Compound & Symmetry & Case & Functional & Remark & Result & experiment \\
\hline
BaHfSiO5 & C2/c & - & PBEsol & without LO-TO splitting & highest optical phonon frequency at Γ 923 1/cm & - \\
B$_4$MoTa$_2$Zr & Pmm2, orthorhombic & - & WC & - & electronic density of states near the Fermi level (within about 0.2 eV) 0.215 states/eV per atom & - \\
tantalum pentoxide & Pmmn, orthorhombic & biaxially strained by +0.8% in the (100) plane & PBEsol & - & mean atomic volume 13.9 Å³ per atom & unstrained Ta2O5 (Pmmm): volume 12.73 Å³/atom (diffraction) \\
Na2Li2SrP2 & R-3m & - & PBEsol & doubtful & harmonic mean of the directional hole effective masses 0.406 m0 & - \\
As$_4$Ir$_4$Se$_3$Te & R3, rhombohedral & - & HISS & - & mean atomic volume 17.9 Å³ per atom & - \\
Ag2Pb2BrCl5 & Cm & - & PBEsol & - & E$_f$ -0.84 eV atom⁻¹ & - \\
AuF3 & P6322 & - & r2SCAN & - & mean atomic volume 14.4 Å³ per atom & - \\
CrB-type YGe & Cmcm & +1.2% shear strain between [010] and [100] & HSE06 & - & lowest ω$_{opt}$(Γ) (< 0 if imaginary) 110.5 1/cm & - \\
GaAlB3N5 & R3m & +1.5% biaxial strain in the (0001) plane & r²SCAN+D4 & - & E(ε) − E(0) 6.891 meV/atom; mean in-plane stress σ$_∥$ (positive = tensile) 9.172 GPa & - \\
Ga$_4$Mn & Im$\bar{3}$m, cubic & - & HISS & - & electronic density of states near the Fermi level (within about 0.4 eV) 0.258 states/eV per atom; maximum local spin moment 3.357 Bohr magnetons & ordered moment 0.8 μB (cubic PtHg4 type, for Mn, 1.5 K, neutron powder diffraction) \\
Al$_5$CoLa & P4/mmm, tetragonal & at a pressure of 4.5 GPa & r2SCAN & - & (V − V$_0$)/V$_0$ -4.532 % & - \\
NiCuAl2 & P3m1 & - & EAM (force field) & doubtful: it relaxed to a cell whose proportions differ from the given one's by over 8% & VRH shear modulus G 28.99 GPa; modulus of elasticity (Hill average) 77.49 GPa; C11 112.2 GPa; C12 65.11 GPa; C13 54.20 GPa; C33 140.9 GPa & - \\
S$_2$Se$_3$Sn$_3$Ti & P3m1, trigonal & - & r²SCAN+rVV10 & - & mass per unit volume 5.189 g/cc; mean nearest-neighbour distance 2.601 angstrom; a-axis lattice constant 3.698 angstrom; c-axis lattice parameter 19.05 angstrom; avg. NN distance at the Ti site (3 neighbors) 2.470 angstrom & - \\
Mg$_6$SSe$_2$Te$_3$ & Pm, monoclinic & biaxially strained by -2.4% in the (100) plane & LDA & - & calculated band gap 1.83 eV & - \\
gallium niobate & P2/c, monoclinic & - & LDA & - & mean atomic volume 10.4 Å³ per atom & GaNbO4 (C2): volume 12.59 Å³/atom (diffraction) \\
CsK$_2$O$_4$Sb & I$\bar{4}$, tetragonal & - & PBEsol & - & E$_f$ -1.54 eV atom⁻¹ & - \\